Simulation summary

post-perovskite CaSnO3 by PBEsol → shear modulus (Hill average) 71.58 GPa, Young's modulus (Hill average) 183.6 GPa, Poisson's ratio (Hill average) 0.283, longitudinal speed of sound in a polycrystal 6.463 km/s, transverse speed of sound in a polycrystal 3.557 km/s, elastic Debye temperature 513.6 K [observed: CaSnO3 (Pnma): shear modulus = 88 GPa (powder, ultrasonic interferometry); CaSnO3 (orthorhombic, Pnma): longitudinal speed of sound = 6.97 km/s (polycrystal), transverse speed of sound = 4.02 km/s (polycrystal)]
Rb2K4SbBi [P-6m2] by BEEF-vdW → shear modulus (Hill average) 4.14 GPa, Young's modulus (Hill average) 10.87 GPa, elastic constant C11 16.72 GPa, elastic constant C12 10.40 GPa, elastic constant C13 2.46 GPa
AuAlSeS [Cm] by HSE06 → shear modulus (Hill average) 28.16 GPa, Young's modulus (Hill average) 75.19 GPa, energy of mixing from AuAlS2 and AuAlSe2 in the R-3m structure 6.567 meV/atom, Poisson's ratio (Hill average) 0.335, longitudinal speed of sound in a polycrystal 4.156 km/s, transverse speed of sound in a polycrystal 2.070 km/s
TiNb4C4 [I4/m] by MACE-MPA-0 (machine-learned potential) → shear modulus (Hill average) 139.9 GPa, Young's modulus (Hill average) 353.1 GPa, elastic constant C11 422.6 GPa, elastic constant C12 141.6 GPa, elastic constant C13 139.3 GPa, elastic constant C33 560.7 GPa
Co4Pt4Ni [I4/mmm] by PET-OMat-S (machine-learned potential) → shear modulus (Hill average) 85.68 GPa, Young's modulus (Hill average) 221.2 GPa, elastic constant C11 308.1 GPa, elastic constant C12 92.46 GPa, elastic constant C13 138.1 GPa, elastic constant C33 237.3 GPa
K4SrCd3Bi4 [I-42m] by r²SCAN → shear modulus (Hill average) 10.71 GPa, Young's modulus (Hill average) 27.29 GPa, energy of mixing from KSrBi and KCdBi in the P4/nmm structure -6.472 meV/atom, Poisson's ratio (Hill average) 0.274, longitudinal speed of sound in a polycrystal 2.531 km/s, transverse speed of sound in a polycrystal 1.413 km/s
Pd6AlSn2 [P-62m] by SevenNet-0 (machine-learned potential) (remark: doubtful: it relaxed to a cell whose proportions differ from the given one's by over 8%) → shear modulus (Hill average) 24.62 GPa, Young's modulus (Hill average) 69.71 GPa, elastic constant C11 189.4 GPa, elastic constant C12 137.0 GPa, elastic constant C13 126.2 GPa, elastic constant C33 134.6 GPa
Ag2ZnSi2 [C2/m] by PET-OMAD-S (machine-learned potential) → shear modulus (Hill average) 24.57 GPa, Young's modulus (Hill average) 67.77 GPa, Poisson's ratio (Hill average) 0.379, longitudinal speed of sound in a polycrystal 4.425 km/s, transverse speed of sound in a polycrystal 1.953 km/s, elastic Debye temperature 253.4 K
YAgSn2S4 [P2/m] by r²SCAN → shear modulus (Hill average) 27.17 GPa, Young's modulus (Hill average) 71.74 GPa, Poisson's ratio (Hill average) 0.320, longitudinal speed of sound in a polycrystal 4.512 km/s, transverse speed of sound in a polycrystal 2.320 km/s, elastic Debye temperature 271.5 K
Au6CuIn2 [P42/mnm] by PET-OMat-S (machine-learned potential) → shear modulus (Hill average) 17.01 GPa, Young's modulus (Hill average) 48.47 GPa, elastic constant C11 120.0 GPa, elastic constant C12 93.40 GPa, elastic constant C13 105.3 GPa, elastic constant C33 130.5 GPa
Sc3CuZnCd2Si2 [Amm2] by SevenNet-l3i5 (machine-learned potential) → shear modulus (Hill average) 32.15 GPa, Young's modulus (Hill average) 86.46 GPa, highest zone-centre vibration of the computed cell 284.0 cm⁻¹, energy of mixing from Sc3CuZn3Si2 and Sc3CuCd3Si2 in the P-62m structure 1.392 meV/atom, Poisson's ratio (Hill average) 0.344, longitudinal speed of sound in a polycrystal 4.960 km/s
MgS2C2O6F6 [R-3] by rVV10 → shear modulus (Hill average) 12.22 GPa, Young's modulus (Hill average) 29.12 GPa, elastic constant C11 36.45 GPa, elastic constant C12 -0.47 GPa, elastic constant C13 8.42 GPa